Formula; Symmetry; Case; Functional; Remark; Result; expt.
BiIn2SbTe6; -; sheet, -2% uniaxial strain along a shortest lattice vector; HSEsol; doubtful: the step to a band edge, which was taken from another method's bands, may not hold here; electron affinity (EA) 5.03 eV; -
palladium nickel silicide PdNi3Si4; Pm; -; GFN1-xTB (tight binding); doubtful: it relaxed to a cell whose proportions differ from the given one's by over 8%; "Hill shear modulus 27.44 GPa; Young's modulus (Voigt–Reuss–Hill average) 75.53 GPa; Poisson's ratio from the Hill-averaged bulk and shear moduli 0.376; v_L (polycrystal) 4.925 km/s; transverse wave speed c_T in a polycrystalline solid 2.192 km/s; Debye temperature from elastic wave velocities 303.0 K"; -
TlGaSeTe; Cm; -; TPSS; doubtful: it includes the strain energy of another functional's geometry; formation energy per atom -0.32 eV/atom; -
CdAs; Fm-3m; -; r2SCAN meta-GGA; -; "DOS within ~0.2 eV of E_F 0.540 states/eV per atom; mean Fermi velocity ⟨v_F⟩ 8.995 10⁵ m/s; ΔE (vs. Pbca phase) 222.4 meV/atom"; -
δ-TiH2; Fm-3m; -; GGA-PBEsol; -; mean Fermi velocity ⟨v_F⟩ 1.911 10⁵ m/s; -
ZrTiO4; I-4m2; +1.6% biaxial strain in the (001) plane; GW (G0W0@PBE); -; computed band gap 3.57 eV; unstrained ZrTiO4 (alloy, Pbcn): band gap = 3.65 eV (diffuse reflectance at room temperature)
hafnium zirconium niobium oxide Hf2ZrNbO8; Pmm2; -; GGA-PBE; -; "a 3.592 Å; b-axis length 3.592 Å; unit-cell edge length c 10.40 Å; density ρ 8.280 g/cm^3; mean nearest-neighbor separation 2.061 Å; shortest Nb–neighbor distance in the first coordination shell 2.043 Å"; -
NbW2Ta; P2/m; -2.4% biaxial strain in the (001) plane; revPBE+SOC; -; "DOS within ~0.2 eV of E_F 0.646 states/eV per atom; mean Fermi velocity ⟨v_F⟩ 5.899 10⁵ m/s"; -
hafnium tantalum carbide HfTa3C4; Pm-3m; +3% biaxial strain in the (111) plane, other dimensions held; GGA-PBE; without LO-TO splitting; top zone-centre optical mode 599 cm^-1; -
SrPbCuO3; Imm2; at 2.5 GPa; MACE-MPA-0 (machine-learned potential); -; atomic volume 14.9 Å^3/atom; -
WSiC2; P6_3mc; -; revTPSS; doubtful: it includes the strain energy of another functional's geometry; formation energy per atom 0.29 eV/atom; -
NaNO2; Imm2; +0.8% uniaxial strain along [010]; GGA-PBEsol; -; "longest N–neighbour distance in the first coordination sphere 1.263 Å; mean transverse normal strain -0.279 %"; -
Ni2PCl; P-4m2; +1% biaxial strain in the (001) plane; r2SCAN meta-GGA; -; computed band gap 0.00 eV; -
CrZrCN; R3m; -1.5% biaxial strain in the (0001) plane, other dimensions held; r2SCAN+rVV10; not the ground state; net spin moment 0.67 μ_B/atom; -
Pt3Pd3GeSi2; Amm2; -1.2% biaxial strain in the (001) plane; GGA-PBEsol; -; "longest Pd–neighbour distance in the first coordination sphere 2.839 Å; out-of-plane strain ε_⊥ for the (001) orientation 2.214 %"; -
spinel ZnIn2O4; Fd-3m; -; GGA-PBEsol; -; computed band gap 1.27 eV; -